## HfTiMoC3 (R-3m), spin-orbit: if heavy
Ziman's formula (on r2SCAN's electron-phonon coupling, with PBEsol's spin-orbit correction) results
(1/ρ)(dρ/dT) of the phonon-limited resistivity at 300 K in r2SCAN with any SOC correction: 0.498 % per K

## Cs3Ge (I-43m)
r2SCAN results
crystal density: 2.02 g cm⁻³
E_hull (compound itself excluded from the hull): 110 meV per atom
crystal binding energy relative to isolated atoms: 1.53 eV atom⁻¹
density of states at the Fermi level: 0.55 per eV per atom

## cesium tetrabromogallate (CsGaBr4) (Pna2_1)
r2SCAN results
mean atomic volume: 39 Å3/atom

## Rb2Ge2O3 (R-3m)
r2SCAN+rVV10 results
shear elastic modulus: 30 GPa
modulus of elasticity in tension: 70 GPa

## NiBe3 (Fm-3m)
r2SCAN results
bulk modulus K: 161 GPa

## Sc2SeS (P63/mmc)
r2SCAN results
E_f: -2.0 eV atom⁻¹

## Ca6FeN5 (R3c)
r2SCAN results
shear elastic modulus: 19 GPa
modulus of elasticity in tension: 51 GPa

## thorium disulphide (ThS2) (P4/nmm)
vdW-DF3-opt2 results
crystal density: 7.27 g cm⁻³
E_hull (compound itself excluded from the hull): 103 meV per atom
experimental value: ThS2 (Pnma): density 7.3 g/cm³ (pycnometry)

## ferrous tungstate (FeWO4) (P2/c)
r2SCAN, with independent particles results
film extinction coefficient at 193 nm: 1.06
film refractive index at 193 nm: 1.82

## rubidium disilicate (Rb2Si2O5) (I4_1/a), temperature: 300
Boltzmann equation in PET-MAD, on a structure that the potential relaxed and DFT didn't results
coherence fraction κC/κL at 300 K (MLIP, BTE): 22.06 %
Γ_4ph/Γ_total of heat-carrying modes (300 K, BTE, ML potential): 12.0 %
cutoff MFP giving half of the total lattice thermal conductivity at 300 K by the BTE with a machine-learned force field: 9.1 nm
lattice contribution to the a-axis thermal conductivity at 300 K (MLFF + BTE): 0.98 W m⁻¹ K⁻¹
MLIP-BTE κl ∥ b at 300 K: 0.98 W m⁻¹ K⁻¹
lattice thermal conductivity along the c axis at 300 K (BTE, MLIP): 0.72 W m⁻¹ K⁻¹

## LiTiOF3 (P2_1)
r2SCANh results
computed energy band gap: 4.3 eV

## CdSbAs (100) surface (Pna2_1)
r2SCAN results
E_vac − E_VBM: 4.7 eV

## BiSbAsTe3SI (R3m)
rev-vdW-DF2 results
mean atomic volume: 31 Å3/atom

## MnZrF6·5H2O (C2)
PBEsol+U results
remark: without LO-TO splitting
highest Γ-point phonon frequency: 3526 cm^-1

## Be2TeSe (I-42d)
r2SCAN results
magnetization M: 0.0 μ_B/atom

## ordered In0.5Ga0.5Al4BiSb4 (P3m1)
r2SCANh results
E_f: -0.2 eV atom⁻¹

## MgHf4TiCo5Sb5Te (P3m1)
HSE06 results
computed minimum direct band gap: 0.86 eV

## TiAlB4 (P6/mmm)
r2SCAN results
E_f: -0.5 eV atom⁻¹

## Cs2SrCdBiAs (Pmc2_1)
PBE0 results
computed energy band gap: 1.2 eV

## O3-lithium titanium disulfide (0001) surface
r2SCAN results
E_surf: 0.5 J/m^2

## lithium metagallate (LiGaO2) (I-42d), temperature: 300
HSE06 results
highest principal lattice thermal conductivity at 300 K from the Peierls–Boltzmann equation with the HSE06 hybrid functional: 29.88 W m⁻¹ K⁻¹
κL,avg (300 K, isotopically pure, BTE, HSE06): 23.06 W m⁻¹ K⁻¹
fractional four-phonon scattering rate Γ4/Γ_tot of heat-carrying phonons at 300 K from the HSE06 Boltzmann transport equation (BTE): 3.4 %
phonon MFP at 50% of cumulative κL at 300 K from the HSE06 Boltzmann transport equation: 68.6 nm
lattice thermal conductivity along the a axis at 300 K from the Boltzmann transport equation with HSE06: 18.87 W m⁻¹ K⁻¹
lattice thermal conductivity along the b axis at 300 K from the Boltzmann transport equation with HSE06: 18.87 W m⁻¹ K⁻¹
experimental value: LiGaO2 (Pna21): thermal conductivity 17 W/(m K) (single crystal, 295 K, 3-omega)

## Y3SnSe2 (P-3m1)
r2SCAN, from the optical spectrum results
intraband plasma frequency: 3.34 eV

## CrV(BO3)2 (R-3)
r2SCAN+U results
mean atomic volume: 9 Å3/atom

## SiBAs (Imm2)
r2SCAN results
bulk modulus K: 119 GPa

## AuScO2 (R-3m)
r2SCAN results
crystal density: 8.24 g cm⁻³
crystal binding energy relative to isolated atoms: 5.71 eV atom⁻¹

## ZnSc4Ge3O4 (P-4m2)
PBEsol results
bulk modulus K: 103 GPa

## ordered Hg0.4Zn0.6Se (P2_1)
r2SCAN+rVV10 results
shear elastic modulus: 21 GPa
modulus of elasticity in tension: 57 GPa

## anti-ThCr2Si2-type La2BiO2
r2SCAN results
minimum plasma frequency over polarization directions: 0.16 eV
median-to-maximum ratio of the plasma frequencies along the three principal axes: 1
solar absorptance αs (flat surface): 52 %
light transmittance τv of a layer of thickness 10 nm under daylight illumination: 92 %
plasmonic FOM (−Re ε/Im ε) at 633 nm: 0.00
reflectivity R(λ = 633 nm): 41 %

## Fe5CoB2 (Pmmn), (001) surface
r2SCAN results
E_surf: 2.5 J/m^2

## Sr6ScGa(BO3)6 (R-3)
r2SCAN results
crystal density: 4.33 g cm⁻³
E_hull (compound itself excluded from the hull): -11 meV per atom
crystal binding energy relative to isolated atoms: 6.35 eV atom⁻¹

## ordered Mg0.5Cd0.5In (I4/mmm)
r2SCAN+rVV10 results
crystal density: 6.67 g cm⁻³
E_hull (compound itself excluded from the hull): 28 meV per atom
crystal binding energy relative to isolated atoms: 2.16 eV atom⁻¹
density of states at the Fermi level: 0.38 per eV per atom

## Zn2(BF4)As (Cc)
r2SCAN+rVV10 results
E_f: -2.1 eV atom⁻¹